DFT results

BEEF-vdW, on RPBE's structures predicts that the (010) surface of NiRhSb₂ (space group Pnnm, #58) (slab: large) has an adsorption energy ΔE_C calculated with the BEEF-vdW functional of 3.59 eV, a BEEF-vdW adsorption energy of CH₃ of 0.81 eV and a BEEF-vdW adsorption energy difference E_ads(C) − E_ads(CH₃) of 2.78 eV.
r2SCAN+rVV10 gives the (0001) surface of Ba₄Au₂Br (space group R3̄m, #166) an E_vac − EF of 2.50 eV.
r²SCAN gives interstitial H in TiSi2 (space group Cmmm) an Eb of one added H atom of -0.89 eV, a ΔV_rel(H_i) of 3.2 Å³ and a H-induced change in net cell magnetic moment (one atom added) of 0.00 Bohr magnetons.
r²SCAN gives Fr₃WAsSe₃ (space group Pnma, #62) a calculated band gap of 1.62 eV.
r²SCAN gives NaLaSiO4 (space group Pnma) a net spin moment of 0.00 μB/atom.
HSE gives ordered Ga₀.₅Al₁.₅O₃ (space group R3, #146) (remark: or more) a HSE06 minimum direct CB1–CB2 splitting near the CBM of 3 eV.
r²SCAN predicts that Na₃PtO₄ (space group P2/c, #13) has a compression modulus of 82 GPa.
r²SCAN predicts that LaTiClF₆ (space group Pnma, #62) has a modulus of elasticity in shear of 30 GPa and an elastic modulus of 77 GPa.
r²SCAN gives Mo₃As (space group P4/nmm, #129) a modulus of elasticity in shear of 112 GPa and an elastic modulus of 276 GPa.
r2SCAN+U gives eskolaite (chromic oxide) a compression modulus of 233 GPa. Measurements on it find a bulk modulus of 234 GPa (eskolaite, single crystal, 298 K, adiabatic).
r²SCAN predicts that cubic thallium sesquioxide has a mean atomic volume of 14.9 Å³ per atom. When it is measured, the volume is 14.65 Å³/atom (diffraction).
r²SCAN predicts that the (010) surface of V₈S₇ (space group Pm, #6) has a non-dissociative N₂ adsorption energy with the r2SCAN functional of -1.85 eV.
r²SCAN gives a neutral O vacancy in NiHf(BO3)2 (space group R-3) (O-rich) a formation energy E_f of 6.63 eV.
r2SCAN+rVV10 predicts that CdGa₂Se₄ (cadmium gallium selenide) (space group C222₁, #20) has a mean atomic volume of 26.0 Å³ per atom. As measured, CdGa2Se4 (I-4) has a volume of 25.28 Å³/atom (diffraction).
r2SCAN+rVV10 predicts that In₂Se₂S (space group R3̄m, #166) has a theoretical density of 5.68 g cm⁻³, an energy above the lowest-energy combination of other phases of 34 meV atom⁻¹ and a crystal binding energy relative to isolated atoms of 3.41 eV/atom.
r²SCAN gives the (100) surface of Ti₈Ge₁₅RuO₄₈ (space group P1, #1) (remark: may be polar) a surface energy γ of 0.64 J m⁻².
r2SCAN+U predicts that LiMg₇GeV₁₅O₃₂ (space group P1, #1) (remark: the magnetic order is undecided) has a maximum magnetic moment on an individual atom of 1.52 Bohr magnetons, a μ_0M_s of 0.12 T and an E(lowest non-FM order) − E(FM) of -21 meV per magnetic atom.
r2SCAN+rVV10 predicts that the (101̄7) surface of ordered Ba₀.₂Ca₀.₈Te (space group R3̄m, #166) has a surface energy γ of 0.54 J m⁻².
HSE gives NaY₁₁Zr₃TcO₂₄ (space group P1, #1) a calculated band gap of 1.98 eV.
GGA-PBEsol gives Cu₃Ta₇O₁₉ (space group P6₃/m, #176) a ΔHf of -2.48 eV/atom.
r²SCAN gives the (21̄1̄2) surface of Pt₈Ge (space group P3̄1m, #162) a surface energy γ of 1.49 J m⁻².
r2SCAN+rVV10 predicts that Zn₂In₃Sn₂N₇ (space group P3, #143) has a mean atomic volume of 14.3 Å³ per atom.
r2SCAN+rVV10 predicts that HgBeO2 (space group P21) has a compression modulus of 72 GPa.
r2SCAN+rVV10 gives Ti2SiC (space group P63/mmc) a net spin moment of 0.00 μB/atom.
HSE predicts that Cs2BeAlTiO4(AsO4) (space group Pc) has a ΔHf of -2.43 eV/atom.
r2SCAN with independent particles and r2SCANh's gap gives PbCu₁₂Zn₆Ge₅S₂₄ (space group C2, #5) (gap: own, wavelength: 589, thickness: 500) a polarization anisotropy of the absorption onset of 0.09 eV, an α(589 nm) of 7.96 per μm, a theoretical maximum solar cell efficiency for a film 500 nm thick of 30.1 % and an independent-particle electronic dielectric constant of 8.40.
r²SCAN gives Al2Ta3Si2S12 (space group P-62m) a mean atomic volume of 20.4 Å³ per atom.
r2SCAN+rVV10 predicts that Na₄FeS₄ (space group P4̄2₁c, #114) (remark: the magnetic order is undecided) has a net spin moment of 0.44 μB/atom.
HSE gives ErAgSe₂ (space group P2₁2₁2₁, #19) (remark: 4f levels left out) a calculated band gap of 2.03 eV.
r2SCAN+U gives CuMn2AlO6 (space group P1) a modulus of elasticity in shear of 97 GPa and an elastic modulus of 249 GPa.
HSE gives SrNd₂Al₂O₇ (space group I4/mmm, #139) (remark: 4f levels left out) a calculated direct band gap of 5.18 eV and a calculated Eg^SOC of 4.81 eV.
r²SCAN gives BaSr₂Fe₂N₄ (space group P1̄, #2) a mean atomic volume of 18.4 Å³ per atom.